formula	space group	case	expt.	functional	remark	energy of formation [eV/atom]
CuPt3	Pmmm	-	-	MACE-MPA-0 (machine-learned potential)	-	-0.07
BrFe2P	P4mm	-	-	PET-OMat-S (machine-learned potential)	doubtful: it includes the strain energy of another functional's geometry	-0.08
BaHfO6SrTi	I-4	-	-	DFT-PBEsol	-	-3.38
In5P2AsSb2	R3m	-	-	WC	doubtful: it includes the strain energy of another functional's geometry	-0.11
WMoS2Te2	Cm	-	-	DFT (LDA)	doubtful: it includes the strain energy of another functional's geometry	-0.62
AgAlCuNi	P4mm	-	-	DFT-PBE	doubtful: it includes the strain energy of another functional's geometry	-0.15
GeSiW	I4mm	-	-	rev-vdW-DF2	doubtful: it includes the strain energy of another functional's geometry	0.00
O2STeZr2	P2_1	-	-	MACE-MPA-0 (machine-learned potential)	-	-2.27
LaTe3	Cmcm	-	-	PBEsol+D3(BJ)	doubtful: it includes the strain energy of another functional's geometry	-1.09
O3Sn2Zn	Cm	-	-	DFT-PBE	-	-1.22
beta-Lu2O7Si2	-	-	-	MACE-MPA-0+D3(BJ) (machine-learned potential)	-	-3.52
GeHfO8Sn2	Imm2	-	-	DFT-r2SCAN	doubtful: it includes the strain energy of another functional's geometry	-2.35
trigonal CTi2	R-3m	-	-	DFT-PBE	-	-0.69
Nb2SeS3Br4	Cm	sheet, 1 layer	-	MACE-MPA-0+D3(BJ) (machine-learned potential)	-	-0.95
S2W	P6_3/mmc	isolated sheet, 1L	-	MACE-MPA-0 (machine-learned potential)	doubtful: it includes the strain energy of another functional's geometry	-0.83
ordered Cd0.75Zn0.25Se	Pc	-	-	DFT-PBEsol	-	-0.58
antifluorite Li2O	-	-	formation enthalpy = -142.4 kcal/mol (fluorite type, 298 K)	MACE-MPA-0 (machine-learned potential)	-	-1.91
PdS6Ta2	C2/m	-	-	rev-vdW-DF2	-	-0.99
GeSb2Se2Te2	R3m	isolated sheet, 1L	-	rev-vdW-DF2	-	-0.12
CoFe3NiPt	Amm2	-	-	MACE-MPA-0 (machine-learned potential)	-	-0.08
alpha-Ga2O3	R-3c	-	Ga2O3 (C2/m): formation enthalpy = -1080 kJ/mol (298 K)	rVV10	doubtful: it includes the strain energy of another functional's geometry	-1.94
hexagonal BiNa3	P6_3/mmc	-	formation enthalpy = -0.494 eV/atom	SevenNet-l3i5 (machine-learned potential)	-	-0.40
HfVSe4	C2/m	-	-	DFT-PBE	doubtful: it includes the strain energy of another functional's geometry	-0.98
Na8O10SeTe	P1	-	-	DFT-PBE	-	-1.43
ordered Sc0.6In0.4N	Immm	-	-	DFT (LDA)	doubtful: it includes the strain energy of another functional's geometry	-1.36
1T-S2Ta	P-3m1	isolated sheet, 1L	-	rev-vdW-DF2	-	-1.09
MgGeTe3	Pm	-	-	revTPSS	doubtful: it includes the strain energy of another functional's geometry	-0.31
ordered Ga1.5Al0.5O3	R3	-	-	SevenNet-0+D3(BJ) (machine-learned potential)	-	-2.24
HfTiO4	I41md	-	HfTiO4 (orthorhombic alpha-PbO2 type, disordered, Pbcn): formation enthalpy = -2034 kJ/mol (powder, 298 K, oxide-melt solution calorimetry with tabulated oxide enthalpies)	DFT-PBEsol	-	-3.28
BaHf2O6Sr	Fm-3m	-	-	SevenNet-l3i5 (machine-learned potential)	-	-3.37
Ir3La	R-3m	-	-	DFT (LDA)	-	-0.50
Al2CuNi	P4/mmm	-	-	DFT-PBE	-	-0.44